DFT results

Formula; Space group; Case; Theory; Remark; Result; lab value
cubic Sc₂O₃; Ia3̄, #206; +1.12% shear, axes [001] and [110]; r2SCAN; -; calculated band-gap energy 4.39 eV; unstrained Sc2O3 (Ia-3): band gap = 5.9 eV (single crystal)
Pb3ZrTi2O9; P4mm; -0.75% biaxial strain in the (001) plane; PBE; -; "directional harmonic mean hole mass ⟨1/m_h*⟩⁻¹ 0.621 mₑ; E(ε) − E(0) 0.407 meV per atom; half-trace of the in-plane stress tensor (compression negative) -0.818 GPa"; -
PrN; Fm-3m; -; PBEsol; -; "lattice constant a 4.975 Å; ρ_calc 8.355 g/cm^3; mean nearest-neighbour distance 2.488 Å; minimum first-shell coordination distance d_min of Pr 2.488 Å; longest Pr–X distance (X = first-shell neighbor) 2.488 Å"; a = 5.16 Å (NaCl type, 298 K), density = 7.467 g/cm³ (NaCl type)
ordered Sc₀.₅In₀.₅N; R3̄m, #166; under biaxial strain of +1.6% in the (0001) plane, other dimensions fixed; PBEsol; without LO-TO splitting; top zone-centre optical mode 556 cm⁻¹; -
Bi2Se3; R-3m; -; PBEsol; -; density of electronic states g(E) within roughly 0.2 eV on either side of the Fermi level 0.250 states/eV per atom; -
PdTiGe; P6̄2m, #189; ε_[112̄0] = -1%, uniaxial; CHGNet 0.3.0 (machine-learned potential); -; "E(ε) − E(0) 0.264 meV per atom; uniaxial tensile stress (negative in compression) -0.551 GPa"; -
WMgSr₂O₆; I4/m, #87; biaxial ε_∥ = -1.2%, (001) plane; PBE; -; "lowest zone-center optical phonon frequency (negative if imaginary) 51.60 cm⁻¹; average high-frequency dielectric constant 4.352; mean long-wavelength refractive index 2.086; extraordinary minus ordinary refractive index 0.019"; -
soda niter (NaNO₃); -; biaxial ε_∥ = -2%, (0001) plane; PET-MAD-S 1.6 (machine-learned potential); -; atomic volume 12.0 Å³/atom; unstrained NaNO3 (R-3c): volume = 12.50 Å³/atom (diffraction)